| compound | space group | system | theory | remark | result | observed |
|---|---|---|---|---|---|---|
| PdZn₃Au₁₀W₂ | Amm2, #38 | - | DFT-PBEsol | - | density of states within about 0.4 eV of the Fermi level 0.486 states/eV per atom | - |
| C₈H₆N₂O₂S₄ | P1̄, #2 | - | rVV10 | - | mean electron effective mass 0.92 m_e | - |
| Co₆PtNi | P4/nmm, #129 | - | DFT-r2SCAN | - | density of states within about 0.4 eV of the Fermi level 0.880 states/eV per atom; spin polarisation near the Fermi level -68.74 %; largest spin moment on one atom 2.049 μB | - |
| ZnZrMg | P4/nmm, #129 | - | DFT-r2SCAN | - | density 5.134 g/cm³; mean distance to the nearest neighbour 2.856 Å; lattice constant a 3.121 Å; lattice constant c 12.02 Å; mean distance from the Zr site to its 13 nearest neighbours 3.143 Å | - |
| H₂TeNF₅ | P2₁, #4 | - | GW (G0W0 from HSE06) | - | calculated smallest direct gap 7.279 eV | - |
| Ni₃Co₃FeMn | P4mm, #99 | - | WC | doubtful: it includes the strain energy of another functional's geometry | formation energy -0.01 eV/atom | - |
| In4C3 | R-3m | +4.5% uniaxial strain along [11-20], other dimensions held | DFT-PBEsol | - | density of states within about 0.2 eV of the Fermi level 0.063 states/eV per atom; energy relative to the unstrained cell 18.84 meV/atom; uniaxial stress, positive in tension 7.762 GPa | - |
| SnAlTa₄ | I422, #97 | - | PET-OMAD-S (machine-learned potential) | - | volume 18.0 Å³/atom | - |
| K₃BrI₂ | Imm2, #44 | - | DFT-PBEsol | - | formation energy -1.58 eV/atom | - |
| Pt₂HfS₆ | C2/m, #12 | - | rev-vdW-DF2 | - | hole mass (harmonic mean over directions) 0.765 m_e | - |
| CO2 | R-3c | - | rVV10 | without LO-TO splitting | highest zone-center phonon frequency 2312 cm-1 | CO2 (alpha-CO2 (cubic), Pa-3): highest zone-centre phonon = 2344 cm⁻¹ (film, 65 K, infrared transmission spectroscopy) |
| MnRhTe | F-43m | - | DFT-PBEsol | - | elastic constant C12 114.5 GPa; elastic constant C44 34.26 GPa; largest spin moment on one atom 3.724 μB; Poisson's ratio (Hill average) 0.398; longitudinal speed of sound in a polycrystal 4.417 km/s; transverse speed of sound in a polycrystal 1.819 km/s | - |
| CoMn2TaO6 | P1 | - | SevenNet-0 (machine-learned potential) | - | shear modulus (Hill average) 35.04 GPa; Young's modulus (Hill average) 95.84 GPa; Poisson's ratio (Hill average) 0.368; longitudinal speed of sound in a polycrystal 5.123 km/s; transverse speed of sound in a polycrystal 2.343 km/s; elastic Debye temperature 347.3 K | - |
| Pt₁₀GaTiP₂ | I4/mmm, #139 | - | DFT-PBEsol | - | density of states within about 0.4 eV of the Fermi level 0.438 states/eV per atom | - |
| ordered Ga₀.₆₂₅Al₀.₃₇₅Bi | Amm2, #38 | constrained to the Ga₅Al₃Sb₈ lattice | DFT-HSE06 | - | calculated band gap 0.00 eV | - |
| CoLi₄N₂ | Immm, #71 | - | r2SCAN+rVV10 | - | net magnetic moment 0.43 μB/atom | - |
| SrZn6 | P4/mmm | - | PET-OMat-S (machine-learned potential) | without LO-TO splitting | highest zone-center phonon frequency 180 cm-1 | - |
| zinc-blende SiGe | F-43m | +2% uniaxial strain along [001] | WC | - | calculated band gap 0.35 eV | Si0.5Ge0.5 (alloy, amorphous): optical gap = 1.43 eV (film, hydrogenated a-Si,Ge:H, about 50 at.% Ge, magnetron sputtered, Tauc plot) |
| TiHfP | P6̄2m, #189 | - | DFT-PBEsol | - | bulk modulus 176 GPa | - |
| Pt₃Fe₈Ni | P2/m, #10 | - | DFT-HSE06 | - | net magnetic moment 2.28 μB/atom | - |
| Ru₃Al₃Ti₂ | R3̄m, #166 | - | DFT (LDA) | - | density of states within about 0.4 eV of the Fermi level 0.811 states/eV per atom | - |
| AgCd₃Sc₈ | C2/m, #12 | [010]–[100] shear strain: +1.12% | DFT-PBEsol | - | density of states within about 0.4 eV of the Fermi level 1.389 states/eV per atom; energy relative to the unstrained cell 0.182 meV/atom; shear stress 0.272 GPa | - |
| In2O3 | C2/m | - | DFT-PBEsol | - | calculated band gap 0.54 eV | In2O3 (cubic, Ia-3): band gap = 2.8 eV (direct) |
| Bi₂Cu₃KRb₂ | R3̄m, #166 | - | DFT-HSE06 | - | calculated band gap 1.59 eV | - |
| ZrSn₃S₃Se₅ | P3m1, #156 | - | r2SCAN+rVV10 | - | mean electron effective mass 0.50 m_e | - |
| Al₆CuAgCo₂ | P3m1, #156 | - | AM05 | - | density of states within about 0.2 eV of the Fermi level 0.370 states/eV per atom | - |
| Rb₂SeCl₆ | Fm3̄m, #225 | - | HSEsol | - | mean electron effective mass 0.52 m_e | - |
| C7H10O5 | P1 | at 2 GPa | rVV10 | - | volume 7.6 Å³/atom | C7H10O5 (P1) at ambient pressure: volume = 8.71 Å³/atom (100 K, diffraction) |
| Al₃RhNi₂ | P3m1, #156 | - | mBEEF | - | volume 13.0 Å³/atom | - |
| Ni₃IrZr₂Si₄ | P4̄m2, #115 | - | DFT-r2SCAN | - | formation energy -0.89 eV/atom | - |
| C₂H₄N₂O₂ | P2₁/c, #14 | - | HISS+SOC | - | mean electron effective mass 1.12 m_e | - |
| Ni₇Co | Fm3̄m, #225 | (001) plane strained biaxially by -1% | PBEsol+DMFT | - | largest lasting moment of a d shell in the paramagnet 1.332 μB; largest instantaneous moment of a d shell 1.774 μB; mass enhancement of the quasiparticles 2.444 | - |